r2SCAN predicts that Co4Al3Si (No. 146) has a mean atomic volume of 11.4 Å³ per atom.
HSE06+D3(BJ) gives C14H18Ag2Cl4As2 (No. 12) a calculated E_gap of 0.00 eV.
SevenNet-0 (machine-learned potential) predicts that BaSrSbCl (No. 160) has a formation energy from the elements of -1.61 eV per atom.
rVV10 gives C18H10Te2 (No. 14) a lowest q = 0 optical phonon frequency ν_opt (minus sign if imaginary) of 28.91 1/cm.
PET-OMat-S (machine-learned potential) gives Lu2ZnSi2 (No. 71) (remark: without LO-TO splitting) a highest phonon wavenumber at q = 0 (without LO–TO splitting) of 379 1/cm.
PBEsol gives VRuCoAg (Pmmm) (remark: doubtful) a Hill-averaged Poisson ratio of 0.286, a polycrystalline longitudinal sound velocity of 6.030 km/s, a transverse acoustic velocity vT in polycrystalline form of 3.298 km/s and a ΘD (elastic) of 464.6 K.
r2SCAN gives La2Cu6In (P-3m1) a calculated E_gap of 0.00 eV.
r2SCAN gives Sr2MoO5 (I4mm) (on the lattice of Ba2MoO5) (remark: doubtful) a hole eff. mass (directional harmonic avg.) of 3.759 m0.
MACE-MPA-0 (machine-learned potential) gives ordered Mg0.25Cd0.75HfN2 (No. 5) a bulk elastic modulus of 120 GPa.
rev-vdW-DF2 predicts that LiO2Br (No. 138) has a mean atomic volume of 14.1 Å³ per atom.
MN12-L predicts that Cr2B (Fddd) (+4.5% uniaxial strain along [100]) has a calculated E_gap of 0.00 eV. Experiment gives unstrained Cr2B (Fddd) a band gap of 0 eV (a metal, no gap).
r2SCAN gives Fe2MnPdNi4 (No. 123) a mean atomic volume of 12.0 Å³ per atom.
PBEsol gives PdSiS (No. 29) a mean atomic volume of 16.0 Å³ per atom.
r2SCAN predicts that ZnMn2TiO6 (No. 146) has a lowest q = 0 optical phonon frequency ν_opt (minus sign if imaginary) of 129.8 1/cm.
HSE06 gives ordered Al0.5Ga0.5B2 (No. 12) (remark: doubtful: it includes the strain energy of another functional's geometry) a total-energy difference E − E(ordered Immm) of 3.075 meV atom⁻¹.
PBEsol+D3 gives ordered Ga0.2Al0.8N (No. 82) (+2% strain applied along the [110] axis) a calculated E_gap of 3.13 eV.
SevenNet-0 (machine-learned potential) predicts that Co3Pd5 (Pmm2) has a bulk elastic modulus of 166 GPa.
r2SCAN gives monoclinic AlNbO4 (C2/m) (-0.8% uniaxial strain along [010]) a calculated Eg^dir of 4.278 eV.
SevenNet-0 (machine-learned potential) gives Mg2PdO3 (No. 71) a mean atomic volume of 10.4 Å³ per atom.
r²SCAN+D3(BJ) predicts that ZrSeTe (No. 12) (-1.6% strain applied along the [010] axis) has a maximum distance from Zr to its first-shell neighbors of 2.912 Å and an average strain perpendicular to the loading direction of 0.301 %.
MACE-MPA-0 (machine-learned potential) predicts that SrZrN2 (No. 122) has a mean atomic volume of 17.8 Å³ per atom.
PBEsol+DMFT gives WV2C (No. 63) a long-time d-shell moment in the paramagnet (maximum over sites) of 0.000 μB, a maximum instantaneous local moment of a d shell of 1.758 μB and a quasi-particle mass in units of the bare band mass of 1.127.
PBEsol gives L12 triiron aluminide a theoretical density of 6.925 g/cc, an average nearest-neighbor distance of 2.545 Å, a lattice constant a of 3.600 Å and a Fe-site bond length averaged over the 12 nearest neighbours of 2.545 Å. In experiments on Fe3Al (DO3, Fm-3m), the density is 6720 kg/m³, or 6.72 g/cm³ (nominal Fe3Al, alloy listed with about 2.5 wt% Cr and 1 wt% Nb).
r2SCAN predicts that MnFe3PtNi (No. 25) (at a pressure of 7.5 GPa) has a calculated E_gap of 0.00 eV.
PBEsol gives Pb5ZnSeTe5 (No. 156) a calculated E_gap of 0.29 eV.
SevenNet-l3i5 (machine-learned potential) predicts that MgGeZn4O6 (No. 143) has a bulk elastic modulus of 93 GPa.
PBEsol predicts that Ti6Tl2O (Fm-3m) has a lowest q = 0 optical phonon frequency ν_opt (minus sign if imaginary) of 84.04 1/cm.
mBJ gives Mg2BeCd3Te6 (No. 156) ((0001)-plane biaxial strain: -1%) a calculated E_gap of 2.02 eV.
PBEsol gives molybdenum antimonide (No. 229) a density of states within about 0.4 eV of the Fermi energy of 0.838 states/eV per atom.
LDA gives Co3GeO4 (No. 121) a density of states within about 0.2 eV of the Fermi energy of 0.753 states/eV per atom, a near-EF spin polarization of -93.84 % and a maximum atom-resolved spin moment of 2.164 μB.
MS0 predicts that Ti2W2CoAl7 (No. 44) has a density of states within about 0.4 eV of the Fermi energy of 0.687 states/eV per atom.
PBEsol gives ordered Hf0.5Ti0.5O2 (No. 113) (biaxially strained by +1% in the (001) plane, cell otherwise fixed) a lowest q = 0 optical phonon frequency ν_opt (minus sign if imaginary) of -37.88 1/cm, an average ε∞ of 6.132, a n_avg (long-wavelength limit, mean over directions) of 2.476 and a linear birefringence (e-ray index minus o-ray index) of 0.157. Experiment gives Hf0.5Ti0.5O2 (orthorhombic, Pbcn) a refractive index of 2.08 (film, at 550 nm, as deposited, XPS Hf:Ti 0.48:0.52).